We ran DFT-PBEsol on the (100) surface of Sr2TiSnO6 (I4/m) (8.4 Å film) and found that its mean distance to the nearest neighbour is 2.036 Å, its distance between the film's outermost nuclei is 7.785 Å and its shortest distance between two atoms is 1.751 Å.
We ran DFT-HSE06 on YGaAl2N4 (C2/m) and found that its computed band gap is 3.00 eV.
We ran DFT-PBEsol on a neutral Zr-on-Hf antisite in Hf2ZrTiO8 (I-42m) (24-atom cell, from the pure elements) (remark: doubtful) and found that its defect formation energy is 0.30 eV.
When a neutral indium-on-gold antisite defect in LiAuCuIn (F-43m) (32-atom cell, from the pure elements) is calculated with DFT-PBEsol (remark: doubtful), the defect formation energy is 0.53 eV.
When Co2Si-type Ni2Ge(010) surface (7.6 Å film) is calculated with DFT (LDA) (remark: doubtful: it includes the strain energy of another functional's geometry), the surface energy is 2.00 J/m².
When the (110) surface of Cu4Zn (I4/m) (4.1 Å film) is calculated with DFT-PBE, the density of states within about 0.2 eV of the Fermi level is 0.328 states/eV per atom.
When PbCdSSe(11-20) surface (R3m) (4.0 Å film) is calculated with DFT (LDA), the surface energy is 0.27 J/m².
We ran DFT-PBE on the (11-20) surface of Y2ScGaN4 (R3m) (8.2 Å film) and found that its electron affinity is 2.44 eV.
When TiHfCN (R3m) is calculated with r2SCAN+SOC, the density of states within about 0.2 eV of the Fermi level is 0.297 states/eV per atom and the mean Fermi velocity is 6.668 10⁵ m/s.
When the (010) surface of YIn2GaN4 (Cm) (3.6 Å film) is calculated with DFT-r2SCAN, the surface energy is 1.14 J/m².
We ran DFT-r2SCAN on a (001) thin film of PbS (about 15 Å thick, with Cd for the outermost Pb) and found that its computed band gap is 0.00 eV.
When TaNb2C3(001) surface (I4/mmm) (13.4 Å film) is calculated with DFT-PBE, the surface energy is 1.44 J/m².
We ran optB88-vdW on Ta substituting for Mo in W2MoS6 (P1) (1 in 4) (remark: doubtful: it includes the strain energy of another functional's geometry) and found that its substitution energy is -0.73 eV.
When AlH3 (Pnnm) is calculated with DFT-PBE, the lattice constant a is 5.447 Å, the lattice constant b is 7.422 Å and the lattice constant c is 5.805 Å. In experiments on it, a = 5.381, b = 7.356, c = 5.775 Å (293 K, diffraction, on the paper's own axes).
We ran PBE+D3(BJ) on SnGeS2Se2 (P2/m) and found that its energy of formation is -0.33 eV per atom.
We ran DFT-PBEsol on a neutral missing titanium atom (site 1 of 2) in HfWTi2O8 (Cmm2) (24-atom cell) and found that its net spin moment of the cell is 0.002 μB and its largest spin moment on one atom is 0.000 μB.